Calculated properties

Formula & Space group & Case & Method & Remark & Atomic volume [Å^3/atom] & lab value \\
\hline
TiSn3S4Se4 & Pm & -1.5% uniaxial strain along [010] & r2SCAN+rVV10 & - & 24.0 & - \\
FLuO$_3$Se & P$\bar{1}$ & -1.5% biaxial strain in the (001) plane & HSE06 & - & 15.7 & - \\
MnFe2Sn & P4/mmm & - & PBEsol & - & 12.7 & - \\
BrCs$_2$F$_3$Pd & Amm2 & -1.5% biaxial strain in the (001) plane & SevenNet-0+D3(BJ) (machine-learned potential) & - & 26.3 & - \\
C$_4$Nb$_2$Ti$_3$ & C2/m & -1.2% biaxial strain in the (010) plane & PET-OMat-S (machine-learned potential) & - & 11.5 & - \\
Fe$_8$Nb$_3$Ta & R3m & spins ferromagnetic & rVV10 & doubtful & 13.3 & - \\
Hf$_3$SiSn & Cmmm & - & PBEsol & doubtful & 19.6 & - \\
rock-salt InP & - & -0.5% biaxial strain in the (001) plane & r2SCAN-L & - & 20.7 & unstrained InP (F-43m): volume 25.41 Å³/atom (diffraction) \\
C6H16Cu2N2O12 & P-1 & at 1 GPa & MACE-MPA-0+D3(BJ) (machine-learned potential) & - & 9.1 & C6H16Cu2N2O12 (P-1) at ambient pressure: volume 9.22 Å³/atom (293 K, diffraction) \\
BiCs$_3$O$_4$ & Imm2 & - & r2SCAN & - & 27.8 & - \\
C12H12N2Se2 & P-1 & - & r2SCAN+D3(BJ) & - & 10.5 & - \\
Ag$_2$I$_6$Mn & Fm$\bar{3}$m & - & r2SCAN & - & 35.3 & - \\
NiRu$_5$W$_2$ & Amm2 & - & r2SCAN & - & 13.7 & - \\
Al$_3$Rh$_4$Sc & Pmmm & - & PBEsol & - & 14.0 & - \\
Ti2Ni4AlGa & P4/mmm & - & HSE06 & doubtful: it relaxed to a cell whose proportions differ from the given one's by over 8% & 12.6 & - \\
Au$_2$Pt$_3$Ti & Cmmm & - & r2SCAN & - & 15.9 & - \\
cubic perovskite CaSnO3 & Pm-3m & - & rigid-ion Morse (force field) & - & 12.9 & volume 10.97 Å³/atom (diffraction) \\
Cs2KIrO6 & Fm-3m & - & MACE-MPA-0 (machine-learned potential) & - & 19.2 & - \\
N & Immm & at 1.5 GPa & rev-vdW-DF2 & doubtful: two programs disagree under rev-vdW-DF2 & 17.0 & - \\
BaCu2O2 & I41/amd & - & SevenNet-l3i5 (machine-learned potential) & - & 17.0 & volume 16.48 Å³/atom (diffraction) \\
As$_2$Nb$_3$P$_2$Ta & C2 & +1.5% biaxial strain in the (001) plane & r2SCAN & - & 17.1 & - \\
Br$_6$K$_2$Ta & Fm$\bar{3}$m & +1.2% uniaxial strain along [110] & HSE06 & doubtful: the cell isn't fully relaxed & 33.5 & - \\
NiSi$_4$Ta$_2$Ti & Pm & - & SevenNet-l3i5 (machine-learned potential) & - & 14.8 & - \\
AgAlMg$_2$S$_4$ & Ama2 & - & PET-MAD-S 1.6 (machine-learned potential) & - & 22.0 & - \\